Formula  Space group  observed  Theory  V/N [Å³/atom]
Co3Ni5  Pmm2  -  EAM (force field)  11
CO2  #136  CO2 (Pa-3): volume = 14.82 Å³/atom (150 K, diffraction)  LDA  12